DFT results

* Li2PdIn [F-43m]: LDA calculated E_gap 0.00 eV
* TiPSe3, sheet: PBEsol calculated E_gap 0.00 eV
* cubic lead nickel tungstate [Fm-3m]: PBE0 calculated E_gap 4.52 eV
* MnSe [F-43m], no spin: LDA calculated E_gap 0.00 eV [measured: MnSe (F-43m): band gap = 3.4 eV (film)]
* hexagonal calcium hydride iodide [P6_3/mmc]: GW (G0W0@PBE) calculated E_gap 4.35 eV
* monoclinic Na2O6BrCl [Cm]: PBE0@PBE (remark: doubtful: differences from other cells or methods may come from unequal k-meshes, smearings or other settings) calculated E_gap 5.99 eV
* rhombohedral ScLaBiAlO6 [R3]: r²SCAN0 calculated E_gap 4.69 eV
* rhombohedral La2ZnSnO6 [R-3]: PBE calculated E_gap 2.89 eV
* tetragonal Hf2MoSi6 [I4/mmm]: LDA calculated E_gap 0.00 eV
* tetragonal LaYAl2O6 [P4/mmm], +1.6% uniaxial strain along [001]: PBE0@PBE calculated E_gap 5.40 eV
* trigonal WMoSTe3 [P3m1], +1.2% shear strain between [11-20] and [0001]: r2SCAN calculated E_gap 0.41 eV
* orthorhombic TiOHCl [Pmm2]: MS2 calculated E_gap 0.00 eV
* rhombohedral Cd2SSe [R3m], R3m order with 25% unlike pairs: PBE calculated E_gap 0.56 eV
* orthorhombic Si3GeO8 [Cmmm]: HSE06@PBE calculated E_gap 5.55 eV
* monoclinic Sn4SSe3 [Pm]: PBE0 calculated E_gap 1.72 eV [measured: Sn4SSe3 (alloy, Pnma): band gap = 0.99 eV (77 K)]
* monoclinic Pb2Sn4SSe5 [Cm]: SCAN calculated E_gap 0.24 eV
* CdIn2Se2Te2 [C2], -3% uniaxial strain along [100]: HSE06 calculated E_gap 1.10 eV
* trigonal Cd4S3Se [P3m1]: PBE calculated E_gap 0.68 eV
* trigonal TaZr2Si3C6 [P3m1]: r2SCAN calculated E_gap 0.00 eV
* tantalum disulfide, two-dimensional (2D) nanosheet, +2.4% biaxial strain in its plane: r2SCAN calculated E_gap 0.00 eV
* monoclinic HfSi5N8 [Pm]: HSE06@PBE calculated E_gap 4.26 eV
* CSiO4 [P-3m1]: HSE06@PBE calculated E_gap 3.72 eV
* Na2SO [P31m], +2% biaxial strain in the (0001) plane: PBE0@PBE calculated E_gap 3.11 eV
* MgZn5O6 [P31m], +1% biaxial strain in the (10-10) plane: PBE0@PBE calculated E_gap 3.53 eV